When NiZn5 (space group #189) is calculated with r2SCAN, the volume is 13.1 Å³/atom.
We ran HSE06 with spin-orbit coupling on Ba2GeAs2 (space group #14) and found that its HSE06 direct–fundamental gap difference including SOC is 0.26 eV and its decrease in the HSE06 bandgap on including SOC is 0.01 eV.
When elpasolite CLYC is calculated with an estimate of Ce³⁺'s light (r2SCAN+U ΔSCF and a learned potential's force constants, scaled to measurement), the estimated photon energy of 5d → 4f emission from trivalent cerium is 3.49 eV.
We ran r2SCAN on ZrIrZn (space group #62) and found that its crystal density is 11.32 g/cc, its E_compound − E_competing phases is 86 meV atom⁻¹, its E_coh is 5.49 eV/atom and its DOS(EF) is 0.43 per eV per atom.
We ran r2SCAN on Fe3Rh4Si(01-18) (space group #166) and found that its E_surf is 1.92 J m-2.
We ran r2SCAN on Sr3Zn3Ga (space group #12) (remark: the magnetic order is undecided) and found that its largest atomic magnetic moment is 0.02 μB, its μ_0M_s is 0.02 T and its unsigned degree of spin polarisation at EF is 2 %.
When BaGaAlSe4 (space group #125) is calculated with r2SCAN+rVV10, the modulus of rigidity (G) is 19 GPa and the Young's modulus (Y) is 47 GPa.
When lithium thiogallate (LiGaS2) (space group #122) is calculated with HSE06, the calculated direct band gap is 4.27 eV. Experiment gives LiGaS2 (orthorhombic Pna21) a band gap of 4.15 eV (single crystal, optical absorption).
We ran PBEsol on PtSbTe (space group #198) and found that its net magnetic moment μ is 0.00 μ_B/atom.
When Ba2ZnTeO6 (space group Fm-3m) is calculated with r2SCAN, the crystal density is 6.93 g/cc, the E_compound − E_competing phases is -41 meV atom⁻¹ and the E_coh is 4.69 eV/atom.
We ran r2SCAN0 on NaCl-type barium oxide and found that its calculated band gap Eg is 4.23 eV. Measurements on it find a band gap of 4.0 eV (rocksalt).
We ran r2SCAN on the (102) surface of roquesite (copper indium sulfide) and found that its E_surf is 0.57 J m-2.
We ran r2SCAN on Nd3Ni6Ga2(310) (space group #229) (no spin) and found that its E_surf is 1.36 J m-2.
When Be2Sn2AsP3(101) (space group #5) is calculated with r2SCAN+rVV10, the E_surf is 1.12 J m-2.
We ran r2SCAN on Li3Ni2In3 (space group #160) and found that its volume is 15.4 Å³/atom.
When YFeAl4 (space group #51) is calculated with r2SCAN, the volume is 17.1 Å³/atom.
When the (102) surface of YCu4Si3 (space group P4/mmm) is calculated with r2SCAN, the meta-GGA (r2SCAN) adsorption energy for *H is -0.373 eV.
When gallium nitride (GaN) is calculated with r2SCAN, the flatness of the equilibrium crystal shape is 1, the dominant facet family's share of the equilibrium crystal shape (ECS) area is 38 %, the average surface energy of the equilibrium crystal shape is 2.135 J m-2 and the ΔEf (5 nm particle) is -0.458 eV/atom.
When SnGeO4(011) (space group #14) is calculated with r2SCAN, the E_surf is 1.13 J m-2.
When NaInTe2 (space group #72) is calculated with HSE06, the calculated band gap Eg is 1.58 eV.
When Ir2GaB (space group Cmcm) is calculated with r2SCAN, the net magnetic moment μ is 0.00 μ_B/atom.
We ran r2SCAN on Mg2Rh3In (space group P-3m1) and found that its net magnetic moment μ is 0.00 μ_B/atom.
We ran r2SCAN on the (201) surface of ScNiSi (space group Pnma) (no spin) and found that its work function φ is 3.76 eV.
When interstitial Na in Hf2ON2 (space group P1) is calculated with the study of a defect (r2SCAN, against HSE06's band edges), the energy of formation of the defect with the Fermi energy at the gap centre, in the growth limit that favours it is 2.59 eV and the midgap interstitial formation energy E_form relative to the elemental phase is 1.90 eV.
We ran r2SCAN+U on Ba2CoWO6 (space group Fm-3m) and found that its formation energy from the elements is -2.63 eV/atom.
We ran r2SCAN+rVV10 on CdBe2Se3 (space group #43) and found that its calculated band gap Eg is 2.90 eV.
We ran r2SCAN on Y7Rh2Te2 (space group Imm2) and found that its net magnetic moment μ is 0.00 μ_B/atom.
We ran r2SCAN on Mg17Zn9NiO27 (space group #160) and found that its volume is 9.4 Å³/atom.
We ran r2SCAN on Sc4Hf3O12(112) (space group #2) and found that its E_vac − E_VBM is 6.75 eV.
We ran r2SCAN on CsGeVS5 (space group P-1) (elements: metals) and found that its minimum anti-site pair energy is 0.71 eV.
When Sc5Hf5Ge6 (space group #38) (face: (2 1 1)) is calculated with r2SCAN (remark: 37% if the elements aren't told apart), the dominant facet family's share of the equilibrium crystal shape (ECS) area is 28 %.
When copper zinc silicon selenide (Cu2ZnSiSe4) (space group #121) is calculated with r2SCAN, the compression modulus is 72 GPa.